monoclinic IrGe<sub>3</sub>P<sub>3</sub> (space group Cm, monoclinic) / r2SCAN / ΔE<sub>f</sub> -0.36 eV per atom
KMnH3 (space group P63/mmc) / r2SCAN / density ρ 2.23 g/cm3 / energy relative to competing phases 32 meV per atom / cohesive energy per atom 2.38 eV per atom / electronic density of states at the Fermi level N(E<sub>F</sub>) 0.31 per eV per atom
zabuyelite (Li<sub>2</sub>CO<sub>3</sub>) / r²SCAN0 / ΔE<sub>f</sub> -2.06 eV per atom [experiment: formation enthalpy = -1200 kJ/mol (thermochemical compilation)]
monoclinic Li<sub>4</sub>RbBr<sub>5</sub> (space group P2<sub>1</sub>, monoclinic) / PBE / mean atomic volume 29.6 Å³ per atom
hexagonal Tc<sub>3</sub>Re<sub>3</sub>Rb<sub>2</sub>As<sub>6</sub> (space group P-6, hexagonal) / a learned potential, which relaxed it where DFT didn't / equilibrium volume predicted by a machine-learned interatomic potential 23.02 Å³ per atom / MLIP formation energy of the MLIP-relaxed structure -0.226 eV per atom / energy above the convex hull after relaxation with a machine-learned potential alone 84 meV per atom
tetragonal VNaAs (space group P4/nmm, tetragonal) / r2SCAN / density ρ 4.27 g/cm3 / energy relative to competing phases 9 meV per atom / cohesive energy per atom 3.45 eV per atom / electronic density of states at the Fermi level N(E<sub>F</sub>) 0.02 per eV per atom
rhombohedral TcCrBa<sub>2</sub>O<sub>6</sub> (space group R-3m, rhombohedral) / r²SCAN+U / density ρ 6.48 g/cm3 / energy relative to competing phases 12 meV per atom / electronic density of states at the Fermi level N(E<sub>F</sub>) 0.38 per eV per atom
hexagonal AuRbTe (space group P6<sub>3</sub>/mmc, hexagonal) / r²SCAN+rVV10 / ΔE<sub>f</sub> -0.74 eV per atom